Calculations on hexagonal Rb2O in No. 194 with DFT (r2SCAN) yield a volume of 23.8 Å³ per atom. Experiment gives Rb2O (Fm-3m) a volume of 25.52 Å³/atom (diffraction). With r2SCAN+rVV10, we obtain for K2Ga3Te4 in C2/m a net moment of 0.00 μB per atom. With r2SCAN+rVV10, we obtain for santite (KB5O6(OH)4·2H2O) an energy of formation of -1.91 eV per atom. With hybrid DFT (HSE06), we obtain for tetragonal ZnBiO2Cl in No. 99 a computed least direct gap of 4.17 eV. With hybrid DFT (HSE06), we obtain for Si4As2Te3 in P-3 a computed least direct gap of 1.91 eV. Calculations on rhombohedral Nb2Sc3Li3C4 in No. 166 with DFT (r2SCAN) yield a shear modulus of 38 GPa and a Young's modulus of 94 GPa. Calculations on tetragonal GaMn2LiN in No. 123 with DFT (r2SCAN) yield a largest atomic moment of 2.97 μB, a magnetisation of 0.00 T, a size of the spin polarisation at Fermi level of 0.0 % and a lead of parallel spins over the best other order of -87 meV per magnetic atom. Calculations on tetragonal Mg2Rb3Br4F7 in No. 139 with r2SCAN+rVV10 yield an energy of formation of -2.61 eV per atom. With DFT-PBE, we obtain for cubic Ni3Mn4Sb4 in No. 215 a largest atomic moment of 3.65 μB, a magnetisation of 0.92 T, a size of the spin polarisation at Fermi level of 48 % and a lead of parallel spins over the best other order of 107 meV per magnetic atom. Calculations on rhombohedral HgCs4P2 in No. 166 with DFT-PBE yield a density of 4.06 g/cm³, an energy above competing phases of -58 meV/atom and a cohesive energy of 1.80 eV/atom. Calculations on Na2CrO3 in Cmc21 with DFT (r2SCAN) yield a volume of 13.6 Å³ per atom. Calculations on chromatite (CrCaO4) with r2SCAN+U yield a density of 3.17 g/cm³ and an energy above competing phases of -159 meV/atom. Experimentally, CrCaO4 (I41/amd) has a density of 3.12 g/cm³. With DFT-PBE, we obtain for trigonal Gd3NaN2F4 in No. 164 a density of 6.69 g/cm³, an energy above competing phases of 122 meV/atom and a cohesive energy of 5.42 eV/atom. Calculations on Ruddlesden-Popper Sr2TiO4 in I4/mmm with r2SCAN, with faces that PET-OMat relaxed and DFT didn't yield a formation energy of a 5 nm particle, from slabs that a learned potential alone relaxed of -3.271 eV per atom. With r2SCAN+U, we obtain for LaYCoAlO6 in P-1 (no spin) a density of 6.41 g/cm³. Calculations on MgSn2F6 in P21/c with the RPA on the volume (on PBEsol's orbitals) yield a volume by the RPA of 17.28 Å³ per atom. With DFT (r2SCAN), we obtain for Sr2HfReO6 in Pmc21 a net moment of 0.00 μB per atom. With DFT-PBE, we obtain for KIrCd3 in Pm-3m a computed band gap of 0.00 eV. Calculations on monoclinic GeReO4 in No. 12 with DFT (r2SCAN) yield an energy of formation of -1.67 eV per atom. With HSEsol, we obtain for tetragonal PdCs2Br2Cl3 in No. 139 a computed band gap of 1.20 eV. Calculations on hexagonal SnNiCo in No. 194 with r2SCAN+rVV10 yield a largest atomic moment of 1.64 μB, a magnetisation of 0.00 T, a size of the spin polarisation at Fermi level of 0.0 % and a lead of parallel spins over the best other order of -36 meV per magnetic atom. Calculations on orthorhombic Tc2ZrSi in No. 63 with DFT (r2SCAN) yield a volume of 15.6 Å³ per atom. With r2SCAN+rVV10, we obtain for CsVCl3 in P63/mmc a density of 3.64 g/cm³, an energy above competing phases of -70 meV/atom and a cohesive energy of 4.03 eV/atom. With DFT (r2SCAN), we obtain for G-phase Ni16Sc6Si7 an energy of formation of -0.77 eV per atom.